Crystal  Space group  System  Functional  Remark  Result  observed
YSc6InN8 (yttrium scandium indium nitride)  C2/m, monoclinic  at 12 GPa  DFT (PBE)  -  unit-cell edge length a 10.09 Å; b 4.521 Å; cell length c 8.994 Å; calculated density 5.292 g/cm^3; mean nearest-neighbour distance 2.213 Å  -
NiAg  P63/mmc  -  MACE-MPA-0 (machine-learned potential)  -  G_VRH 45.35 GPa; E_VRH 120.8 GPa; C11 201.0 GPa; C12 108.5 GPa; C13 66.52 GPa; C33 194.6 GPa  -
ordered Si2.5Ge0.5C2  Imm2, orthorhombic  -  PET-OMat-S (machine-learned potential)  -  enthalpy of formation 0.00 eV per atom  -
CuAu-ordered In0.5Ga0.5Sb  P-4m2, tetragonal  applied [110]–[001] shear of +3.6%  DFT (PBE)  -  lowest optical phonon frequency at Γ (imaginary shown as negative) 44.13 cm-1  -
CsLaCl4  R-3m  at 4.5 GPa  WC  -  lowest optical phonon frequency at Γ (imaginary shown as negative) 47.97 cm-1  -
CdSnO2 (cadmium tin oxide)  P4mm, tetragonal  -  r2SCAN+D3(BJ)  -  cell volume per atom 16.7 Å³/atom  -
pyrite cobalt disulfide  -  at 1.5 GPa  MACE-MPA-0 (machine-learned potential)  -  cell volume per atom 13.4 Å³/atom  CoS2 (Pa-3) at ambient pressure: volume 14.16 Å³/atom (295 K, diffraction)
ordered HgTe0.5Se0.25S0.25  Cm, monoclinic  -  PET-OMAD-S (machine-learned potential)  -  cell volume per atom 33.2 Å³/atom  -
GdRhIn4  Pmma  -  PBE+U  -  enthalpy of formation -0.39 eV per atom  -
ordered ZrTa0.5Nb0.5N2  Pmm2, orthorhombic  -1% (001) biaxial strain  LDA (VWN)  -  electronic density of states near the Fermi level (within about 0.2 eV) 0.322 states/eV per atom  -
AlYO3 (aluminum yttrium oxide)  P3m1, trigonal  +2% (0001) biaxial strain  DFT (PBEsol)  -  lowest optical phonon frequency at Γ (imaginary shown as negative) 142.4 cm-1; ⟨ε∞⟩ 4.196  unstrained AlYO3 (orthorhombic distorted perovskite (Pbnm), Pnma): electronic permittivity 3.625 (single crystal, along b, 300 K, spectroscopic ellipsometry)
HfSnSeS3  -  sheet, +2% uniaxial strain along the shortest lattice vector  DFT (PBEsol)  -  unit-cell edge length a 7.398 Å; b 12.71 Å; mean nearest-neighbour distance 2.571 Å; thickness t measured between outermost atomic centres 3.265 Å; d_min(Se–first shell) 2.669 Å; distance from selenium to the furthest atom in its first coordination sphere 2.706 Å  -
rutile germanium dioxide  P4_2/mnm, tetragonal  relaxed from the Pnnm structure  SCAN  -  enthalpy of formation -1.87 eV per atom  formation enthalpy -580 kJ/mol (α, tetragonal)
NbP (niobium phosphide)  P-6m2, hexagonal  -  DFT (PBE)  -  lowest optical phonon frequency at Γ (imaginary shown as negative) 319.6 cm-1  -
TaRuO4 (tantalum ruthenium oxide)  Cmmm, orthorhombic  -  CHGNet 0.3.0 (machine-learned potential)  without LO-TO splitting  highest-frequency Γ mode without LO–TO splitting 615 cm-1  -
ordered Si2.5Ge0.5P4  Pm, monoclinic  -1.5% (010) biaxial strain  DFT (PBE)  -  electronic density of states near the Fermi level (within about 0.4 eV) 0.121 states/eV per atom; elastic strain energy 3.952 meV atom⁻¹; average in-plane normal stress (+ tensile, − compressive) -2.101 GPa  -